First-principles data

mercury sulfide (P3₁21) was studied in WC (remark: doubtful), where its near-Fermi-level density of states (DOS, window half-width ≈ 0.4 eV) equals 0.305 states/eV per atom.

MnFePtNi (Pmmm) (+3% uniaxial strain along [001]) was studied in DFT-LDA, where its near-Fermi-level density of states (DOS, window half-width ≈ 0.4 eV) equals 0.975 states/eV per atom and its largest local magnetic moment (spin contribution) equals 3.056 μB.

Within DFT (PBEsol), Ti₈CN₇ (Cmmm) (under biaxial strain of +3% in the (001) plane, other dimensions fixed) is found to have a near-Fermi-level density of states (DOS, window half-width ≈ 0.4 eV) of 0.423 states/eV per atom.

palladium(II) selenide (P4₂/m) was studied in DFT (PBE), where its near-Fermi-level density of states (DOS, window half-width ≈ 0.4 eV) equals 0.215 states/eV per atom.

eta-Ta2N3 (Pnma) was studied in DFT (PBEsol), where its near-Fermi-level density of states (DOS, window half-width ≈ 0.4 eV) equals 0.275 states/eV per atom.

TiAl (Pmm2) was studied in DFT-LDA, where its near-Fermi-level density of states (DOS, window half-width ≈ 0.4 eV) equals 1.094 states/eV per atom.

Within DFT (PBEsol), CuNi4GaSe8 (F-43m) is found to have a near-Fermi-level density of states (DOS, window half-width ≈ 0.4 eV) of 0.583 states/eV per atom.

Within DFT (r2SCAN), YNi₄B (P6/mmm) ([112̄0] axis strained uniaxially by +3%) is found to have a near-Fermi-level density of states (DOS, window half-width ≈ 0.4 eV) of 0.545 states/eV per atom.

Ni6MnS8 (Fm-3m) was studied in DFT (PBE), where its near-Fermi-level density of states (DOS, window half-width ≈ 0.4 eV) equals 0.691 states/eV per atom, its spin polarization P close to the Fermi level equals -5.17 % and its largest local magnetic moment (spin contribution) equals 2.567 μB.

Within DFT (PBE), simple cubic antimony is found to have a near-Fermi-level density of states (DOS, window half-width ≈ 0.4 eV) of 0.534 states/eV per atom.

W2Re2S3Se5 (P3m1) was studied in DFT-LDA, where its near-Fermi-level density of states (DOS, window half-width ≈ 0.4 eV) equals 0.438 states/eV per atom.

Within DFT (PBE), Nb₅N₆ (P6₃/mcm) ((101̄0)-plane biaxial strain: -1.6%) is found to have a near-Fermi-level density of states (DOS, window half-width ≈ 0.4 eV) of 0.286 states/eV per atom and a ⟨σ_∥⟩ (tension positive) of -9.051 GPa.

Nb3WO8 (C2/m) (+1.5% uniaxial strain along [010], other dimensions held) was studied in DFT (PBE) (remark: doubtful: the average over energy may be far from the value at the Fermi level itself, and can even change the other way), where its near-Fermi-level density of states (DOS, window half-width ≈ 0.4 eV) equals 0.486 states/eV per atom.

Experiment gives unstrained MnB2 (P6/mmm) an ordered moment of 2.6 μB (powder, for Mn, neutron diffraction). manganese diboride (P6/mmm) ((0001)-plane biaxial strain: -3%) was studied in AM05, where its near-Fermi-level density of states (DOS, window half-width ≈ 0.4 eV) equals 0.296 states/eV per atom, its largest local magnetic moment (spin contribution) equals 2.029 μB, its total energy per atom referenced to zero strain equals 26.50 meV atom⁻¹ and its ⟨σ_∥⟩ (tension positive) equals -19.36 GPa.

Ir₃O₈ (Cmmm) was studied in PW91, where its near-Fermi-level density of states (DOS, window half-width ≈ 0.4 eV) equals 0.717 states/eV per atom.

Experiment gives unstrained Na2IrO3 (C2/m) an ordered moment of 0.22 μB (single crystal, for Ir, single-crystal neutron diffraction). alpha-sodium iridate ([100] axis strained uniaxially by +1.5%) was studied in DFT (PBE), where its near-Fermi-level density of states (DOS, window half-width ≈ 0.4 eV) equals 0.469 states/eV per atom, its spin polarization P close to the Fermi level equals -41.74 %, its largest local magnetic moment (spin contribution) equals 0.607 μB, its total energy per atom referenced to zero strain equals 1.019 meV atom⁻¹ and its stress along the uniaxial loading direction (positive for tension) equals 2.189 GPa.